Simulation summary

| Compound | Symmetry | Case | Functional | Volume [Å3/atom] | measured |
|---|---|---|---|---|---|
| SiO2 | Ima2 | (001) in-plane biaxial strain of +0.5% | Tersoff (force field) | 18.9 | unstrained SiO2 (P3121): volume = 12.56 Å³/atom (diffraction) |